Calculated properties

When Cu2InScO4 (P-3m1) is calculated with PBE, the electron effective mass is 0.48 m0.

We ran PET-OMAD-S (machine-learned potential) on In3Sb2As (I-4m2) and found that its V/N is 32.4 Å³/atom.

When ordered YSc2.5In0.5N4 (Cmmm) is calculated with HSE06, the calculated energy band gap is 1.50 eV.

When CoNi2Ge6 (Immm) is calculated with PET-OMat-S (machine-learned potential), the Voigt–Reuss–Hill shear modulus is 31.51 GPa and the VRH Young's modulus is 86.94 GPa.

When ordered In0.25Ga0.75Te0.25Se0.75 (P3m1) (+3% axial strain in the [11-20] direction) is calculated with PBE+D3(BJ), the lowest ω_opt(Γ) (< 0 if imaginary) is 16.76 cm⁻¹.

When Al2O3 (R3m) is calculated with PET-MAD-S 1.6 (machine-learned potential), the relative energy vs. the C2/m polymorph is 84.51 meV atom⁻¹.

When ordered In0.75Ga0.25Se0.5S0.5 (P3m1) (-1.5% (0001) biaxial strain) is calculated with PBE0@PBE, the calculated E_g (direct) is 2.075 eV.

When PdNiGe2 (Pmn2_1) is calculated with PBEsol, the average DOS within approximately ±0.2 eV of the Fermi level is 0.274 states/eV per atom.

We ran PBE on Pb2TiSnO6 (P4/mmm) (remark: doubtful) and found that its electron effective mass is 0.76 m0.

We ran PBE on ordered In0.4Ga0.4Al0.2As (R3m) (uniaxial ε_[1-100] = +2%, ε_⊥ = 0) and found that its avg. NN distance r_NN is 2.534 Å, its shortest As nearest-neighbour distance is 2.479 Å and its longest As bond length in the first coordination shell is 2.682 Å.

We ran PET-OMAD-S (machine-learned potential) on ordered Al0.25Ga0.75As (Cm) and found that its E_form is -0.33 eV/atom.

We ran Stillinger-Weber (force field) on ordered Cd0.5Hg0.5S (P-4m2) and found that its Voigt–Reuss–Hill shear modulus is 32.34 GPa, its VRH Young's modulus is 83.16 GPa, its elastic stiffness constant C11 is 110.7 GPa, its elastic stiffness constant C12 is 34.89 GPa, its elastic stiffness constant C13 is 47.77 GPa and its elastic stiffness constant C33 is 99.90 GPa.

When CaLaAlO4 (I4mm) is calculated with MACE-MPA-0 (machine-learned potential), the bulk modulus is 159 GPa.

When GeZr2TiO8 (Pmm2) is calculated with PBE (remark: doubtful), the direction-averaged hole mass m_h (harmonic mean) is 1.420 m0.

We ran Stillinger-Weber (force field) on ordered CdS0.4Se0.2Te0.4 (R3m) (-2% (0001) biaxial strain) and found that its total energy per atom referenced to zero strain is 6.856 meV atom⁻¹ and its average in-plane normal stress (+ tensile, − compressive) is -1.986 GPa.

We ran rigid-ion Morse (force field) on CuAlTi2O6 (R3) (-3% axial strain in the [1-100] direction) and found that its V/N is 9.4 Å³/atom.

When GeSi2 (I-4m2) is calculated with PBE (remark: without LO-TO splitting), the highest Γ-point phonon frequency is 468 cm⁻¹.

We ran MACE-MPA-0+D3(BJ) (machine-learned potential) on Sb2S3 (C2/m) (-1.5% biaxial strain in the (001) plane) and found that its V/N is 24.0 Å³/atom. In experiments on unstrained Sb2S3 (Pnma), the volume is 24.37 Å³/atom (diffraction).

When CdI2-type VCl2 is calculated with PBE+D3(BJ) (remark: not the ground state), the Voigt–Reuss–Hill shear modulus is 15.45 GPa, the VRH Young's modulus is 39.07 GPa, the elastic stiffness constant C11 is 82.64 GPa, the elastic stiffness constant C12 is 22.66 GPa, the elastic stiffness constant C13 is 12.43 GPa and the elastic stiffness constant C33 is 27.48 GPa.

When LaOI (P4/nmm) is calculated with PBE+D3(BJ), the ⟨ε_∞⟩ is 4.850, the long-wavelength index of refraction (isotropic average) is 2.202 and the linear birefringence (e-ray index minus o-ray index) is -0.162.

We ran PBE on In2AlAsSb2 (Pm) (+1% biaxial strain in the (010) plane, other dimensions held) and found that its avg. NN distance r_NN is 2.687 Å, its shortest Al nearest-neighbour distance is 2.612 Å and its longest Al bond length in the first coordination shell is 2.749 Å.

We ran PBE on SnHg2Se2Te (Immm) and found that its V/N is 27.2 Å³/atom.

When NiAs-type CrTe is calculated with PBEsol, the magnetic moment is 1.70 μ_B/atom. Measurements on it find a saturation moment per atom of 1.2 μB (hexagonal pyrrhotite structure, 0 K).

When cubic ZnSe is calculated with Stillinger-Weber (force field), the Voigt–Reuss–Hill shear modulus is 26.92 GPa, the VRH Young's modulus is 70.61 GPa, the elastic stiffness constant C11 is 92.64 GPa, the elastic stiffness constant C12 is 47.45 GPa and the elastic stiffness constant C44 is 30.25 GPa. Experiment gives ZnSe (F-43m) a shear modulus of 29.1 GPa, a Young's modulus of 69 GPa, a C11 of 85 GPa (cubic, single crystal, 298 K), a C12 of 49.8 GPa (298 K) and a C44 of 41.2 GPa.